Simulation summary

formula  space group  case  method  remark  result  observed
HfTi2N2  Immm  -  PET-OMAD-S (machine-learned potential)  -  energy of formation -1.71 eV/atom  -
Cu1 S2 Sr1  P4/mmm, #123  -  MS-B86bl  -  volume 22.5 Å³/atom  -
CH3Cl  Cmc2_1, #36  at 3 GPa  r²SCAN0  -  calculated band gap 8.38 eV  -
Hf1 In1 Rh1 Ru1  P4/nmm, #129  -  r²SCAN-L  doubtful: it includes the strain energy of another functional's geometry  energy relative to the F-43m order -10.73 meV/atom  -
As1 In8 P3 Sb4  C2, #5  -  LAK  -  hole mass (harmonic mean over directions) 0.118 m_e  -
Cd1 O4 Pb2 Zn1  Imm2, #44  at 2.5 GPa  HSE06  -  calculated smallest direct gap 2.536 eV; hole mass (harmonic mean over directions) 1.078 m_e  -
C4H10Cl2N10Zn  C2/c, #15  at 8 GPa  r²SCAN+rVV10  doubtful  hole mass (harmonic mean over directions) 6.279 m_e  -
Bi2 Cu2 In1  P2_1/m, #11  -  PBEsol  -  volume 22.3 Å³/atom  -
O10 P2 U1 Zn2  C2/m, #12  -  PET-OMat-S (machine-learned potential)  -  shear modulus (Hill average) 37.31 GPa; Young's modulus (Hill average) 98.38 GPa; Poisson's ratio (Hill average) 0.319; longitudinal speed of sound in a polycrystal 5.332 km/s; transverse speed of sound in a polycrystal 2.752 km/s; elastic Debye temperature 387.4 K  -
Ni5Al  P4/mmm  -  EAM (force field)  doubtful: it relaxed to a cell whose proportions differ from the given one's by over 8%  elastic constant C11 87.13 GPa; elastic constant C12 109.8 GPa; elastic constant C13 95.83 GPa; elastic constant C33 130.4 GPa; elastic constant C44 83.44 GPa  -
pre-perovskite PbTiO3  I4/m  -3.6% uniaxial strain along [001]  r2SCAN  -  lattice constant a 12.69 Å; lattice constant c 3.654 Å; density 6.842 g/cm³; mean distance to the nearest neighbour 1.913 Å; shortest distance from Pb to its first shell of neighbours 2.247 Å; longest distance from Pb to its first shell of neighbours 2.572 Å  unstrained PbTiO3 (I4/m): a = 12.385, c = 3.82 Å (293 K, synchrotron powder diffraction); unstrained PbTiO3 (P4mm): density 7.9 g/cm³ (single crystal)
Cd2 Mg2 S5 Zn1  Cm, #8  -  r2SCAN  -  mean electron mass 0.23 m_e  -
Ga1 N4 Sc1 Y2  Cmmm, #65  on the lattice of ScIn2GaN4  HSE06  -  calculated band gap 1.39 eV  -
Ag2 Mg1 Zn1  P4/mmm, #123  -  HISS  -  calculated band gap 0.00 eV  -
Ni1 Rh1 Ru4  P3m1, #156  -  PET-OMat-S (machine-learned potential)  -  energy of formation 0.06 eV/atom  -
Cr2 Fe1 Ni2 Pt1  P4mm, #99  -  PBEsol  -  density of states within about 0.2 eV of the Fermi level 1.103 states/eV per atom; spin polarisation near the Fermi level -5.28 %; largest spin moment on one atom 2.555 μB  -